| compound | space group | system | theory | remark | highest-frequency Γ mode without LO–TO splitting [cm^-1] | observed |
|---|---|---|---|---|---|---|
| wurtzite InN | P63mc | -1.5% uniaxial strain along [0001] | DFT (PBE) | without LO-TO splitting | 544 | InN (F-43m): highest zone-centre phonon = 457 cm⁻¹ (film, Raman scattering) |
| Zn3S2Se | P3m1 | - | DFT (PBEsol) | without LO-TO splitting | 334 | - |
| Zn2BiBr | P3m1 | - | DFT-LDA | without LO-TO splitting | 202 | - |
| P4SeS5 | Cm | under 0.5 GPa | PBE+D3(BJ) | without LO-TO splitting | 438 | - |
| Ru2Ni | P-3m1 | - | DFT (PBEsol) | without LO-TO splitting | 259 | - |
| NbN | Fm-3m | - | DFT (PBEsol) | without LO-TO splitting | 409 | - |
| β-RuTa | - | - | BLYP | without LO-TO splitting | 109 | - |
| B2PN | P-4m2 | biaxially strained by -2.4% in the (001) plane | GFN1-xTB (tight binding) | without LO-TO splitting | 920 | - |
| WSe2 | - | two-dimensional crystal, +2% equibiaxial in-plane strain | PET-OMat-S (machine-learned potential) | without LO-TO splitting | 294 | - |
| Cd2AsCl | P3m1 | ε_biax = -3.6% in the (0001) plane, all other strains zero | CHGNet 0.3.0 (machine-learned potential) | without LO-TO splitting | 143 | - |
| PtS2 | - | two-dimensional crystal | WC | without LO-TO splitting | 335 | - |
| orthorhombic InS | - | shear strain of +1.5% between the [100] and [001] directions | DFT (PBEsol) | without LO-TO splitting | 318 | unstrained InS (Pnnm): highest zone-centre phonon = 317.6 cm⁻¹ (single crystal, 300 K, Raman scattering) |
| BiRuO3 | R3c | - | SevenNet-0 (machine-learned potential) | doubtful: it relaxed to a cell whose proportions differ from the given one's by over 8%; without LO-TO splitting | 451 | - |
| Hg6TeS2Se3 | Cm | - | PET-OMAD-S (machine-learned potential) | without LO-TO splitting | 290 | - |
| NbMoO4 | Pmn21 | - | PET-MAD-S 1.6 (machine-learned potential) | without LO-TO splitting | 686 | - |
| alpha-CsCl | - | - | DFT (PBEsol) | without LO-TO splitting | 93 | CsCl (Pm-3m): highest zone-centre phonon = 101 cm⁻¹ (film, far-infrared transmission) |
| Al4P2BiSb | Pmm2 | [010] axis strained uniaxially by +1.2% | DFT (PBEsol) | without LO-TO splitting | 376 | - |
| CuGaO2 | R3m | - | MACE-MPA-0 (machine-learned potential) | without LO-TO splitting | 529 | CuGaO2 (rhombohedral delafossite, R-3m): highest zone-centre phonon = 729 cm⁻¹ (Raman spectroscopy) |
| HAuO2 | Pmn21 | - | DFT (PBE) | without LO-TO splitting | 1728 | - |
| wurtzite GaN | P63mc | -2% biaxial strain in the (0001) plane | DFT (r2SCAN) | without LO-TO splitting | 715 | unstrained GaN (P63mc): highest zone-centre phonon = 692 cm⁻¹ (300 K, inelastic x-ray scattering) |
| LaSc2S4Cl | P4/mmm | - | DFT (PBE) | without LO-TO splitting | 327 | - |
| WMo2N3 | P63/mmc | - | SevenNet-0 (machine-learned potential) | without LO-TO splitting | 719 | - |
| MoSTe | R3m | biaxially strained by -1.2% in the (0001) plane | vdW-DF-cx | without LO-TO splitting | 414 | - |
| In2PSb | P-4m2 | - | PET-OMAD-S (machine-learned potential) | without LO-TO splitting | 281 | - |
| SiGe | Pmm2 | ε_biax = +2.4% in the (001) plane, all other strains zero | DFT (PBE) | without LO-TO splitting | 432 | Si0.5Ge0.5 (diamond-type random alloy, Fd-3m): highest zone-centre phonon = 490 cm⁻¹ (film, 300 K, Raman scattering) |
| Sc2InN3 | P-3m1 | - | DFT (PBE) | without LO-TO splitting | 601 | - |
| LaVMo2 | P2/m | keeping the HfVMo2 lattice | DFT (PBEsol) | without LO-TO splitting | 251 | - |
| Na2YBiSb | P4/nmm | - | PET-OMat-S (machine-learned potential) | without LO-TO splitting | 298 | - |
| TiW2CN2 | P-6m2 | - | PET-OMat-S (machine-learned potential) | without LO-TO splitting | 683 | - |
| PbSrTi2O6 | P4mm | - | DFT (PBE) | without LO-TO splitting | 773 | - |
| SnC | Pnnm | - | SevenNet-l3i5 (machine-learned potential) | without LO-TO splitting | 1163 | - |
| cubic BP | - | - | PBEsol+D3 | without LO-TO splitting | 835 | highest zone-centre phonon = 794 cm⁻¹ (zinc blende, 300 K, Raman scattering) |